Computed values

According to TM, LaZnAl (space group Imm2) (+2% biaxial strain in the (001) plane, other dimensions held) has a N(E) within ~0.2 eV of E_F of 0.535 states/eV per atom.

According to LDA, rutile SnO₂ (space group P4₂/mnm) (+1% biaxial strain in the (100) plane) has a mean atomic volume of 12.3 Å³/atom. In the lab, unstrained SnO2 (P42/mnm) shows a volume of 11.92 Å³/atom (diffraction).

At the HSE03 level, ordered SnS₀.₄Se₀.₄Te₀.₂ (space group R3m) shows a computed min. direct gap of 0.303 eV.

According to PET-MAD-S 1.6 (machine-learned potential), BaSr3ZnCd (space group Amm2) has a mean atomic volume of 40.6 Å³/atom.

At the MACE-MPA-0 (machine-learned potential) level, CrB₄ (space group Immm) (+1.6% uniaxial strain along [100], other dimensions held) (remark: without LO-TO splitting) shows a highest-frequency Γ mode without LO–TO splitting of 866 cm⁻¹.

According to r2SCAN+D3(BJ)-ATM, Zr₂HfS₆ (space group C2/m) has an orientationally averaged effective hole mass (harmonic average) of 0.696 m0.

According to optPBE-vdW, Ga₂Fe₂La (space group I4/mmm) has a mean atomic volume of 18.3 Å³/atom.

According to r²SCAN, GaV (space group Cmcm) has a mean atomic volume of 13.9 Å³/atom.

At the GGA-PBEsol level, Sn₂Cu₃ (space group C2/m) (remark: doubtful) shows a density of 8.601 g/cm³.

According to GGA-PBEsol, PuCs₂Br₆ (space group P3̄m1) has a heat of formation of -1.78 eV/atom. Measurements on PuCs2Br6 (Fm-3m) find a formation enthalpy of -1697.4 kJ/mol (single crystal, 298.15 K).

According to HSE, wurtzite ZnO (space group P63mc) has a computed E_g of 2.51 eV. Experiment gives it a band gap of 3.37 eV (300 K).

At the GGA-PBEsol level, AuPt₂ (space group P3̄m1) shows a resistivity–mean free path product in the basal plane of 4.950 10⁻¹⁶ Ω m² and a c-axis resistivity–mean free path product of 7.946 10⁻¹⁶ Ω m².